Within r²SCAN+U, the (100) surface of monoclinic KCrV₂O₇ (space group #13) is found to have a surface energy per unit area of 0.3 J/m^2.
monoclinic Ag₂HgSnTeSe₃ (space group #8) was studied in DFT (r2SCAN), where its compression modulus equals 44 GPa.
Within DFT (PBEsol), hexagonal Zr₆FeGa₂ (space group #189) is found to have a cell volume per atom of 19 Å³ per atom.
cubic scandium nitride was studied in hybrid DFT (HSE06), where its enthalpy of formation equals -2.1 eV per atom. Experimentally, it has a formation enthalpy of -1.63 eV/atom (298 K).
MgHgZn2Se4 (space group I-42m) was studied in DFT (r2SCAN), where its electronic contribution to the dielectric constant from r2SCAN equals 6.52.
Within perturbation theory (r²SCAN), HgIn4P4S (space group I-4) (temperature: 900, bands: hse06, carriers: holes, doping: 19) is found to have an electronic dielectric constant supplied to AMSET of 10.2.
monoclinic Ba₂Sn₃O₈ (space group #12) was studied in DFT (r2SCAN), where its enthalpy of formation equals -2.3 eV per atom.
Within DFT (r2SCAN), cubic Mg₅Pd₆Ag₄Si₁₆ (space group #216) is found to have a cell volume per atom of 16 Å³ per atom.
Within HSE06+D3, brookite (titanium dioxide) is found to have a total magnetic moment per atom of 0.0 μB per atom.
ilmenite-type calcium stannate (temperature: 300, grain: 20, mass of: Ca, mass: 24.3) was studied in Boltzmann equation in r²SCAN+rVV10, with Ca's mass set to 24.3, where its directionally averaged κL at 300 K from the r2SCAN phonon BTE with one element's mass altered equals 13.71 W m⁻¹ K⁻¹, its lattice thermal conductivity along the most conductive direction at 300 K (BTE, r2SCAN, atomic mass of one element changed) equals 15.24 W m⁻¹ K⁻¹, its lattice thermal conductivity along the least conductive direction at 300 K (BTE, r2SCAN, one element's atomic mass modified) equals 10.65 W m⁻¹ K⁻¹, its ratio of maximum to minimum directional lattice thermal conductivity at 300 K from the Boltzmann transport equation with r2SCAN and an altered atomic mass for one element equals 1.43, its κ_lat (avg., isotopically pure, 300 K, r2SCAN-BTE, mass of one element modified) equals 13.93 W m⁻¹ K⁻¹ and its mean fractional linewidth ⟨Γ/ω⟩ at T = 300 K from the phonon BTE (r2SCAN, one element assigned a different mass) equals 1.39 %.
Within r²SCAN+U+rVV10, monoclinic Ni₂(TeO₃)Cl₂ (space group #11) is found to have a total magnetic moment per atom of 0.0 μB per atom.
Within hybrid DFT (HSE06), monoclinic Rb₂Sb₄S₇ (space group #14) is found to have an ω_max(Γ) in HSE06 without LO-TO splitting of 359 cm-1.
Within PBE0, orthorhombic KZrSnF₇ (space group #62) is found to have an optical dielectric constant of 2.29, a lowest optical phonon frequency at Γ of -28 cm-1 and a maximum zone-center phonon frequency with LO-TO splitting of 595 cm-1.
Within DFT (r2SCAN), cubic vanadium (space group #229) is found to have a compression modulus of 194 GPa. Experimentally, it has a bulk modulus of 162 GPa.
trigonal BaVTeO₆ (space group #163) was studied in hybrid DFT (HSE06), where its calculated smallest direct band-gap energy Eg,dir equals 3.19 eV and its calculated SOC-corrected band gap equals 3.17 eV.
tetragonal Ta₂Co (space group #140) was studied in DFT (r2SCAN), where its compression modulus equals 237 GPa.
Within r²SCAN+U with independent particles and r²SCAN+U's gap, at long wavelengths, cubic In₃VO₆ (space group #206) (gap: own, wavelength: 589, thickness: 30) is found to have a long-wavelength refractive index (IPA) of 2.13 and an independent-particle birefringence Δn in the long-wavelength limit of 0.000.
Within DFT (r2SCAN), the (110) surface of orthorhombic La₃BiTe₂ (space group #65) is found to have a surface energy per unit area of 0.6 J/m^2.
Within DFT (r2SCAN), hexagonal Y₃Zr₂Sb₃ (space group #193) is found to have a total magnetic moment per atom of 0.0 μB per atom.
Within r²SCAN+U, triclinic copper(II) phosphate (space group #2) is found to have a compression modulus of 94 GPa.
Within r²SCAN+rVV10, triclinic LuWN₂ (space group #2) (temperature: 300, grain: 20) is found to have a r2SCAN Boltzmann-transport lattice thermal conductivity κl along the best-conducting direction at 300 K of 18.09 W m⁻¹ K⁻¹, a Tr(κL)/3 of the isotopically pure material at 300 K (BTE, r2SCAN functional) of 16.11 W m⁻¹ K⁻¹, a 4ph scattering rate Γ_4ph normalised by the total rate for heat-carrying modes at 300 K (BTE with r2SCAN force constants) of 4.3 %, a phonon mean free path at which the normalized cumulative κL reaches 0.5 (BTE with r2SCAN, T = 300 K) of 56.8 nm, a κL along a at 300 K (BTE, r2SCAN) of 17.97 W m⁻¹ K⁻¹ and a lattice thermal conductivity along the b axis at 300 K (BTE, r2SCAN) of 16.48 W m⁻¹ K⁻¹.
monoclinic Fe₂P₃O₁₀ (space group #11) was studied in r²SCAN+U, where its site magnetic moment (max.) equals 3.76 Bohr magnetons, its saturation magnetization equals 0.00 T and its energy of the lowest non-ferromagnetic order relative to the ferromagnetic state equals -6 meV per magnetic atom.
monoclinic Na₂CoGeO₄ (space group #7) was studied in r²SCAN+U, where its enthalpy of formation equals -1.8 eV per atom.
Within DFT (r2SCAN), cubic Ca₆In₂O (space group #225) is found to have a total magnetic moment per atom of 0.2 μB per atom.
Within DFT (r2SCAN), monoclinic tricalcium tungstate (space group #14) is found to have a shear modulus of 70 GPa and a Young's modulus of elasticity of 177 GPa.
ThCr2Si2-type KNi₂Se₂ (space group #139) was studied in DFT (r2SCAN), where its site magnetic moment (max.) equals 0.97 Bohr magnetons, its saturation magnetization equals 0.27 T, its absolute value of the spin polarization at EF equals 32 % and its energy of the lowest non-ferromagnetic order relative to the ferromagnetic state equals 6 meV per magnetic atom.
Within hybrid DFT (HSE06), rhombohedral CuGeAsS (space group #160) is found to have a calculated band gap Eg of 0.5 eV.
Ca3Nb2O8 (space group I41/a) was studied in DFT (r2SCAN), where its cell volume per atom equals 13 Å³ per atom.
Within HSE06+D3, tetragonal AgZn₂InTe₄ (space group #82) is found to have a cell volume per atom of 30 Å³ per atom.
Within hybrid DFT (HSE06), orthorhombic barium yttrium oxide (space group #62) is found to have a calculated band gap Eg of 4.9 eV.
Within Boltzmann equation in r²SCAN, tetragonal Ag₆SiO₄(SO₄) (space group #141) (remark: without scattering by electrons) is found to have a κL,max/κL,min (r2SCAN, 300 K) of 1.23, a minimum over directions of the r2SCAN lattice thermal conductivity (LTC) at 300 K of 1.20 W m⁻¹ K⁻¹ and a Tr(κL)/3 at 300 K from DFT (r2SCAN) and the Boltzmann transport equation of 1.30 W m⁻¹ K⁻¹.
Within DFT (r2SCAN), La3BiSe2 (space group P-3m1) is found to have a compression modulus of 64 GPa.